DFT (r2SCAN) run on HfTa2TiSi2 (Pmc21) finished: E_form = -0.69 eV per atom
hybrid DFT (HSE06) run on K2Ag2GeSe4 (Fddd), (001) surface, 10.7 Å thick film finished: ionization potential (IP) = 5.37 eV
DFT (r2SCAN) run on Nb5Ru6Pt (C2/m), Zr substitutional on Nb (ZrNb) (site 3 of 3), on 1 of 10 sublattice sites finished: electronic DOS in a window of about ±0.4 eV centered on the Fermi energy = 0.641 states/eV per atom
r2SCAN+SOC run on Rb4KI5 (I4/mmm), (001) surface, 18.1 Å film (remark: doubtful: it includes the strain energy of another functional's geometry) finished: surface formation energy = 0.10 J/m²
hybrid DFT (HSE06) run on Mg3CdHf4Pt6 (Pm) finished: calculated bandgap energy = 0.00 eV
DFT (r2SCAN) run on Nb3Ge2 (P4/mbm), neutral Nb-on-Ge antisite, 30-atom cell finished: average outward movement of the atoms coordinating the defect site = 0.059 angstrom, max. displacement of host atoms = 0.118 angstrom
BLYP run on hexagonal tantalum diboride finished: electronic DOS in a window of about ±0.2 eV centered on the Fermi energy = 0.333 states/eV per atom, avg. Fermi velocity v_F = 8.788 10⁵ m/s
vdW-DF run on Pd2In3 (P-3m1), Sb substitutional on In (SbIn) (11-fold site), on 1 of 18 sublattice sites (remark: doubtful: it includes the strain energy of another functional's geometry) finished: substitutional energy = 0.29 eV
hybrid DFT (HSE06) run on Al2SnO5 (Cmcm), neutral O vacancy (next to 2 Al and 1 Sn), 48-atom cell finished: calculated widest DOS gap near the Fermi level E_F = 4.024 eV, calculated gap between the highest occupied and lowest unoccupied levels = 4.024 eV
DFT-PBEsol run on NbMo2Pt (Ama2) finished: lowest ω_opt(Γ) (< 0 if imaginary) = 73.56 cm^-1
DFT (r2SCAN) run on antimony sulfide (Sb2S3), neutral Sb vacancy (VSb) (3-fold site) in a sheet, supercell size: 30 atoms (remark: doubtful) finished: ionization potential (IP) = 5.79 eV
PET-MAD-S 1.6 (machine-learned potential) run on PdGaF6 (P-1), (010) surface, 7.5 Å film finished: surface formation energy = 0.51 J/m²
optB86b-vdW run on MgHg2Zn2Se5 (I-4m2), Cd substituting for Mg, 1 in 5 finished: calculated widest DOS gap near the Fermi level E_F = 0.277 eV, calculated gap between the highest occupied and lowest unoccupied levels = 0.277 eV
PET-OMAD-S (machine-learned potential) run on tolovkite (IrSbS) (P213) finished: E_form = -0.54 eV per atom
DFT (r2SCAN) run on Ga3BP4 (Amm2) finished: calculated widest DOS gap near the Fermi level E_F = 1.112 eV, calculated gap between the highest occupied and lowest unoccupied levels = 1.112 eV
r2SCAN+rVV10 run on B4PN3 (Imm2) finished: calculated density = 2.237 g/cm^3, average nearest-neighbor distance = 1.504 angstrom, unit cell dimension a = 5.383 angstrom, length of lattice vector b = 6.906 angstrom, c-axis lattice parameter = 4.642 angstrom, average distance from N to its 3 nearest neighbors = 1.484 angstrom
HISS run on CaIrGa4 (Pmma), (001) surface, 13.8 Å thick film finished: electronic DOS in a window of about ±0.2 eV centered on the Fermi energy = 0.356 states/eV per atom
rev-vdW-DF2 run on YC3O6H3 (R3m), Br substitutional on O (BrO) (2-fold site), on 1 of 12 sublattice sites finished: cell spin magnetic moment = 1 μB, highest spin magnetic moment among all atomic sites = 0.340 μB
SG4 run on Ta8VN9 (Cc), middle pair finished: electronic DOS in a window of about ±0.4 eV centered on the Fermi energy = 0.079 states/eV per atom
hybrid DFT (HSE06) run on Ca5Mg4Al (P4/mmm), neutral Al vacancy, 40-atom cell, from the pure elements (remark: doubtful: it includes the strain energy of another functional's geometry) finished: E_f = 0.62 eV
PBEsol+DMFT run on Ti3GaO (Cmcm), (110) surface, 5.9 Å thick film finished: calculated bandgap energy = 0.00 eV [observed: bulk Ti3GaO (Cmcm): band gap = 0 eV (metallic, no gap)]
DFT (r2SCAN) run on Y3RhPd2In2Sn (Amm2) finished: unit cell dimension a = 3.803 angstrom, length of lattice vector b = 13.26 angstrom, c-axis lattice parameter = 7.681 angstrom, calculated density = 7.983 g/cm^3, average nearest-neighbor distance = 2.856 angstrom, shortest interatomic contact = 2.702 angstrom
BEEF-vdW run on Nb3V5Pd (Imm2) finished: V/N = 15.3 A^3/atom
MS-B86bl run on HfCoAl (P31m), Ru substituting for Co (9-fold site), 1 in 9 finished: electronic DOS in a window of about ±0.4 eV centered on the Fermi energy = 0.685 states/eV per atom